DFT results

We ran hybrid DFT (HSE06) on HgCdZn2Se4 (No. 25) and found that its calculated band gap is 1.3 eV.
When scheelite-type CaMoO4 is calculated with PBEsol+U, the calculated band gap is 3.7 eV. Experimentally, it has a band gap of 4.5 eV (tetragonal scheelite, single crystal, optical absorption).